{"compound": "ThZn2", "space_group": "P6/mmm", "method": "rVV10", "volume [Å³/atom]": 22.0, "measured": "volume = 21.23 Å³/atom (diffraction)"}
{"compound": "ordered In0.8Ga0.2P", "space_group": "R3m", "method": "MACE-MPA-0 (machine-learned potential)", "shear modulus (Hill average) [GPa]": 29.61, "Young's modulus (Hill average) [GPa]": 77.59, "elastic constant C11 [GPa]": 113.1, "elastic constant C12 [GPa]": 47.87, "elastic constant C13 [GPa]": 41.66, "elastic constant C33 [GPa]": 124.2}
{"compound": "SnGeSiN4", "space_group": "Pm", "system": "+1% uniaxial deformation along [100]", "method": "PET-OMat-S+D3(BJ) (machine-learned potential)", "energy relative to the unstrained cell [meV/atom]": 0.503, "uniaxial stress, positive in tension [GPa]": 1.000}
{"compound": "NbSiC2", "space_group": "R3m", "method": "PET-OMat-S (machine-learned potential)", "remark": "without LO-TO splitting", "highest zone-center phonon frequency [cm-1]": 702}
{"compound": "CuZnO2", "space_group": "P3m1", "method": "DFT (PBE)", "net magnetic moment [μB/atom]": 0.17}
{"compound": "ordered Ta0.6Nb0.4C", "space_group": "C2/m", "method": "vdW-DF", "remark": "doubtful: it includes the strain energy of another functional's geometry", "formation energy [eV/atom]": -0.68}
{"compound": "ordered Cd0.8Hg0.2S", "space_group": "Cm", "method": "SCAN", "remark": "doubtful: it includes the strain energy of another functional's geometry", "formation energy [eV/atom]": -0.65}
{"compound": "YAl2BN4", "space_group": "Pm", "method": "DFT (PBE)", "density [g/cm³]": 3.538, "mean distance to the nearest neighbour [Å]": 1.717, "lattice constant a [Å]": 5.477, "lattice constant b [Å]": 3.373, "lattice constant c [Å]": 5.637, "β of the conventional cell [°]": 109.1}
{"compound": "CdSnSeTe", "space_group": "P-6m2", "method": "DFT-LDA", "volume [Å³/atom]": 32.9}
{"compound": "Ga3PAsSb", "space_group": "P3m1", "method": "DFT (PBEsol)", "bulk modulus [GPa]": 65}
{"compound": "cubic Laves phase SrIr2", "system": "-1.2% uniaxial deformation along [111]", "method": "DFT (PBE)", "lattice constant a [Å]": 7.741, "density [g/cm³]": 13.52, "mean distance to the nearest neighbour [Å]": 2.877, "shortest distance from Sr to its first shell of neighbours [Å]": 3.187, "longest distance from Sr to its first shell of neighbours [Å]": 3.364, "mean transverse strain [%]": 0.394, "measured": "unstrained SrIr2 (C15, Fd-3m): a = 7.7 Å"}
{"compound": "Hf2Mo3N5", "space_group": "I4/mmm", "method": "DFT (PBEsol)", "formation energy [eV/atom]": -1.00}
{"compound": "VTiSi2", "space_group": "Cmmm", "system": "+1.5% uniaxial deformation along [001]", "method": "r2SCAN meta-GGA", "longest distance from Si to its first shell of neighbours [Å]": 2.877, "mean transverse strain [%]": -0.571}
{"compound": "W", "space_group": "Fm-3m", "method": "PET-OMAD-S (machine-learned potential)", "volume [Å³/atom]": 16.0, "measured": "W (Im-3m): volume = 15.85 Å³/atom (298 K, diffraction)"}
{"compound": "Bi2Te", "space_group": "P-3m1", "method": "DFT-LDA", "remark": "doubtful", "density of states within about 0.4 eV of the Fermi level [states/eV per atom]": 0.509}
{"compound": "CuRh2N2Cl2", "space_group": "R3m", "system": "ε_biax = +1.5% in the (11-20) plane", "method": "PET-OMAD-S (machine-learned potential)", "volume [Å³/atom]": 14.0}
{"compound": "diamond-cubic Ge", "method": "DFT (PBEsol)", "volume [Å³/atom]": 23.0, "measured": "volume = 22.63 Å³/atom (298 K, diffraction)"}
{"compound": "Mg3S2Se", "space_group": "Cm", "method": "r2SCAN meta-GGA", "mean electron effective mass [m_e]": 0.26}
{"compound": "WMoS4", "space_group": "Pm", "method": "HSE06 hybrid DFT", "calculated band gap [eV]": 1.40, "measured": "WMoS4 (alloy, P63/mmc): band gap = 1.4 eV (photoluminescence at ambient conditions)"}
{"compound": "TiMoN2", "space_group": "P-6m2", "method": "DFT (PBEsol)", "volume [Å³/atom]": 9.6}
{"compound": "2H-WSe2", "method": "WC", "calculated smallest direct gap [eV]": 1.514, "measured": "smallest direct gap = 1.62 eV (spectroscopic ellipsometry)"}
{"compound": "CoAuSe4", "space_group": "P2_1/c", "system": "ε_biax = +2% in the (001) plane", "method": "PET-MAD-S 1.6 (machine-learned potential)", "volume [Å³/atom]": 20.1}
{"compound": "monoclinic ZrO2", "system": "+2% uniaxial deformation along [001]", "method": "HSE06@PBE", "calculated band gap [eV]": 5.63, "measured": "unstrained ZrO2 (monoclinic, P21/c): band gap = 5.83 eV (direct)"}
{"compound": "SiGe", "space_group": "P-3m1", "system": "-3% uniaxial strain along [0001]", "method": "DFT (PBEsol)", "mean transverse strain [%]": 0.520}